At the DFT (r2SCAN) level, CoPt₄Ni₃Si₄ (cobalt platinum nickel silicide) (space group #6) ((001)-plane biaxial strain: +1.5%) shows a cell length a of 5.970 angstrom, a lattice parameter b of 3.732 angstrom, a unit-cell parameter c of 6.921 angstrom, a ρ of 12.15 g/cm³, a mean nearest-neighbour distance of 2.300 angstrom and a shortest center-to-vertex distance in the Ni coordination polyhedron of 2.187 angstrom.
At the DFT (r2SCAN) level, NbGe₂ (niobium germanide) (space group #139) ((001)-plane biaxial strain: -1.5%) shows an ε_⊥ (normal to the (001) plane) of 0.681 %.
At the mBJ level, Rb₂MoOCl₅ (space group #107) ((110)-plane biaxial strain: +1%) shows a total magnetic moment per atom of 0.11 Bohr magnetons per atom.
At the DFT (LDA) level, Co4RhAl5 (space group P4/mmm) shows a theoretical electronic band gap of 0.00 eV.
According to DFT (r2SCAN), Ga₃AlNSb₃ (space group #160) has a volume per atom of 24.7 Å^3/atom.
At the TM level, HfFe₅B₂ (hafnium iron boride) (space group #71) shows a total magnetic moment per atom of 1.21 Bohr magnetons per atom.
At the hybrid DFT (HSE06) level, Cu₂ZnSnS₄ (copper zinc tin sulfide) (space group #40) (+1.6% strain applied along the [100] axis) shows a theoretical electronic band gap of 0.00 eV.
At the MS1 level, MoTi₂S₄Se₂ (space group #164) (constrained to the MoSn₂S₄Se₂ lattice) shows a theoretical electronic band gap of 0.00 eV.
According to HSEsol, the V-Al compound V₂Al (space group #140) (remark: doubtful) has a volume per atom of 13.8 Å^3/atom.
According to TM, CoPt3Al12 (space group P4/mmm) has a density of states within about 0.4 eV of the Fermi energy of 0.409 states/eV per atom.
At the DFT (r2SCAN) level, ScNiO3 (space group Pnma) (spins alternating (110) planes) shows a volume per atom of 9.6 Å^3/atom.
According to r²SCAN-L, the Pt-Al compound Pt₂Al₃ (space group #194) has a density of states within about 0.2 eV of the Fermi energy of 0.416 states/eV per atom.
According to GFN1-xTB (tight binding), Ti₈C₂N₃ (space group #12) ((001)-plane biaxial strain: +0.75%) has an E(ε) − E(0) of 1.648 meV atom⁻¹ and a ⟨σ_∥⟩ (tension positive) of 2.508 GPa.
At the DFT (LDA) level, the Y-Sc compound Y₄Sc₃ (space group #139) shows a formation enthalpy of 0.05 eV per atom.
At the DFT (r2SCAN) level, stannite Cu₂CdGeTe₄ (shear strain of +3% between the [110] and [001] directions) shows an E(ε) − E(0) of 2.429 meV atom⁻¹ and a τ_shear of 0.906 GPa.
According to MACE-MPA-0 (machine-learned potential), KLaSe2 (space group R-3m) has a volume per atom of 33.1 Å^3/atom.
According to DFT (LDA), MnPt₂Sb (manganese platinum antimonide) (space group #139) has a volume per atom of 15.6 Å^3/atom.
According to HSE06+D3, C10H4O2Se4 (space group P-1) (on the lattice of C10H4O2S4) has an electron effective mass m* of 2.10 m_0.
According to DFT (r2SCAN), ordered Hg₀.₄Mg₀.₆S₀.₈Se₀.₂ (space group #160) has a ρ of 4.584 g/cm³, a mean nearest-neighbour distance of 2.487 angstrom, a cell length a of 4.122 angstrom, a unit-cell parameter c of 50.31 angstrom and an average of the 4 shortest interatomic distances from the Hg site of 2.568 angstrom.
According to optPBE-vdW, the Pd-Au-Sn compound Pd₁₂AuSn₃ (space group #123) (remark: doubtful: the average over energy may be far from the value at the Fermi level itself, and can even change the other way) has a density of states within about 0.4 eV of the Fermi energy of 0.707 states/eV per atom.
According to AM05, FeIn3 (space group P42/mnm) has a theoretical electronic band gap of 0.24 eV.
According to DFT (r2SCAN), luzonite Cu₃AsS₄ (at 3 GPa) has a median optical excitation energy of 2.107 eV.
At the hybrid DFT (HSE06) level, SrZrN₂ (strontium zirconium nitride) (space group #122) (at 3 GPa) shows a volume per atom of 17.1 Å^3/atom.
According to DFT (r2SCAN), the Pt-Cu-Al compound Pt₂CuAl (space group #10) has a ρ of 14.07 g/cm³, a mean nearest-neighbour distance of 2.611 angstrom, a cell length a of 4.392 angstrom, a lattice parameter b of 2.876 angstrom, a unit-cell parameter c of 4.813 angstrom and an interaxial angle β in the conventional cell of 111.0 degrees.
According to DFT (r2SCAN), the Fe-Co-Ni compound FeCoNi (space group #62) has a density of states within about 0.4 eV of the Fermi energy of 0.929 states/eV per atom, a degree of spin polarisation around E_F of -69.26 % and a maximum atom-resolved spin moment of 2.938 μ_B.
According to MS-PBEl, the Pd-Ag compound Pd₄Ag₅ (space group #12) has a reflectance (589 nm) of 60.40 %, an index of refraction at 589 nm of 2.366, an optical extinction coefficient at a wavelength of 589 nm of 3.545, an index of refraction at 193 nm of 1.007 and an optical extinction coefficient at a wavelength of 193 nm of 1.318.
At the DFT (PBEsol) level, Ba₃EuTi₄O₁₀ (barium europium titanium oxide) (space group #139) shows a C13 of 73.13 GPa, a C33 of 164.0 GPa, a C44 of 67.37 GPa, a maximum atom-resolved spin moment of 6.717 μ_B, an isotropic Poisson ratio (VRH) of 0.265 and a polycrystalline longitudinal elastic wave velocity v_l of 6.183 km s⁻¹.
According to hybrid DFT (HSE06), Zr2Pt2GaBi (space group I-42d) (+2% biaxial strain in the (110) plane) has a theoretical minimum direct band gap of 1.051 eV, a m_h* (harmonic average over directions) of 0.382 m_0, an E(ε) − E(0) of 12.18 meV atom⁻¹ and a ⟨σ_∥⟩ (tension positive) of 4.451 GPa.
According to GFN1-xTB (tight binding), rock-salt InP ((001)-plane biaxial strain: -1.5%) has an E(ε) − E(0) of 8.027 meV atom⁻¹ and a ⟨σ_∥⟩ (tension positive) of -4.611 GPa.
According to hybrid DFT (HSE06), ordered Cd₀.₈Hg₀.₂Se (space group #82) has a theoretical electronic band gap of 1.14 eV.
At the rev-vdW-DF2 level, GaS (space group R-3m) shows a volume per atom of 21.8 Å^3/atom. When GaS (P63/mmc) is measured, the volume is 21.57 Å³/atom (diffraction).
According to hybrid DFT (HSE06), A15 Nb₃Al (space group #223) has a volume per atom of 17.2 Å^3/atom.